DFT results

Task: estimate the MACE-MPA-0 (machine-learned potential) result for AgCu5P in P4/mmm.
Answer: E<sub>f</sub> 0.0 eV/atom

Q: What does rVV10 give for C<sub>4</sub>H<sub>8</sub>N<sub>2</sub>O<sub>2</sub>Se in P-1 (remark: doubtful)?
A: The m<sub>h</sub>* (harmonic average over directions) is 3.338 m_e.

Task: estimate the MACE-MPA-0 (machine-learned potential) result for La<sub>2</sub>SbTe in Imma.
Answer: volume per atom 35 Å³ per atom

Q: What does DFT-PBEsol give for Co<sub>7</sub>Al in Fm-3m (-0.8% biaxial strain in the (001) plane)?
A: The density of states within about 0.2 eV of the Fermi energy is 1.335 states/eV per atom, the spin polarization ratio near the Fermi energy is -62.04 %, the largest atomic spin magnetic moment is 1.482 μB, the elastic strain energy is 1.148 meV/atom and the average in-plane stress (σ<sub>xx</sub> + σ<sub>yy</sub>)/2 (tensile > 0) is -1.968 GPa.

Q: What does DFT-PBEsol give for AgC<sub>5</sub>N<sub>6</sub>H<sub>3</sub> in P2<sub>1</sub>/c (+2.4% uniaxial strain along [001], other dimensions held)?
A: The lowest Γ-point phonon frequency excluding acoustic modes (imaginary reported as negative) is 21.21 1/cm, the orientationally averaged electronic relative permittivity ε<sub>r</sub>,∞ is 3.801 and the orientationally averaged refractive index in the long-wavelength limit is 1.950.

Task: estimate the PET-MAD-S 1.6 (machine-learned potential) result for anti-CdI2-type dititanium oxide (+6.75% shear strain between [0001] and [1-100]).
Answer: elastic strain energy 18.53 meV/atom and shear stress τ 6.639 GPa

Q: What does DFT (r2SCAN) give for CrTi<sub>2</sub>Te<sub>4</sub> in C2/m (spins parallel)?
A: The calculated E<sub>g</sub> is 0.0 eV.

Task: estimate the HSE06+BSE result for C<sub>14</sub>H<sub>6</sub>Mn<sub>2</sub>O<sub>6</sub> in P-1.
Answer: lowest direct exciton binding energy 2.156 eV and first bright exciton energy E<sub>X</sub> 1.795 eV

Q: What does DFT (r2SCAN) give for La<sub>3</sub>C<sub>2</sub> in R-3m (at 5 GPa)?
A: The volume per atom is 23 Å³ per atom.

Q: What does DFT (LDA) give for LiNbPtZn in F-43m (remark: without LO-TO splitting)?
A: The highest-frequency Γ mode without LO–TO splitting is 423 1/cm.

Task: estimate the evGW@r²SCAN result for ZnTiO3 in Pnma.
Answer: onset of the high-absorption region (α ≥ 10/μm) 4.810 eV, reflectance at 589 nm 15.77 %, index of refraction n for 589 nm light 2.318, imaginary refractive index (589 nm) 0.000, index of refraction n for 193 nm light 2.290 and imaginary refractive index (193 nm) 1.707

Q: What does DFT-PBEsol give for YbPd<sub>2</sub> in Fd-3m?
A: The lowest Γ-point phonon frequency excluding acoustic modes (imaginary reported as negative) is 56.58 1/cm.

Measurements on SnSe2 (P-3m1) find a volume of 25.74 Å³/atom (diffraction).
Q: What does SevenNet-l3i5+D3(BJ) (machine-learned potential) give for tin(IV) selenide in R-3m?
A: The volume per atom is 27 Å³ per atom.

Q: What does DFT-PBEsol give for ScCuGa2 in Cmcm?
A: The bulk elastic modulus is 106 GPa.

Q: What does DFT (r2SCAN) give for LaTa2Sn2 in I4/mmm?
A: The mass density is 10.19 g cm⁻³, the average nearest-neighbor distance is 2.939 Å, the length of lattice vector a is 4.251 Å, the cell parameter along the c axis is 13.31 Å and the ⟨d<sub>NN</sub>⟩ (Sn site, 5-fold coordination) is 2.849 Å.

Task: estimate the rVV10 result for C<sub>7</sub>H<sub>4</sub>Br<sub>2</sub>O in P2<sub>1</sub>/m (+3% biaxial strain in the (010) plane).
Answer: electron band mass 3.77 m_e

Task: estimate the DFT-PBEsol result for FeBiO in R-3m (remark: doubtful: it relaxed to a cell whose proportions differ from the given one's by over 8%).
Answer: E<sub>f</sub> -0.5 eV/atom

Q: What does MN12-SX give for LaAuO<sub>2</sub> in Pnnm (+1.5% biaxial strain in the (010) plane)?
A: The calculated minimum direct energy gap is 3.552 eV.

Task: estimate the hybrid DFT (HSE06) result for Zr<sub>4</sub>Ta<sub>2</sub>SiC<sub>4</sub> in C2/m (at 8 GPa).
Answer: density of states within about 0.4 eV of the Fermi energy 0.268 states/eV per atom

Task: estimate the DFT-PBEsol result for Na<sub>2</sub>CoF<sub>6</sub> in Fm-3m (remark: doubtful).
Answer: E<sub>f</sub> -2.2 eV/atom

Task: estimate the SCAN+rVV10 result for Sr2TeI2 in R-3m.
Answer: volume per atom 42 Å³ per atom

Q: What does WC give for MgZn<sub>4</sub>SSe<sub>4</sub> in R3m (+1.5% biaxial strain in the (10-10) plane)?
A: The calculated E<sub>g</sub> is 1.4 eV.

Task: estimate the DFT-PBEsol result for Pt5Cu7 in Cmmm (on the lattice of Ni5Cu7).
Answer: bulk elastic modulus 510 GPa

Q: What does DFT (r2SCAN) give for TiMoRu<sub>2</sub> in P4/mmm (+1.6% biaxial strain in the (100) plane, other dimensions held) (remark: doubtful: the average over energy may be far from the value at the Fermi level itself, and can even change the other way)?
A: The density of states within about 0.2 eV of the Fermi energy is 0.731 states/eV per atom.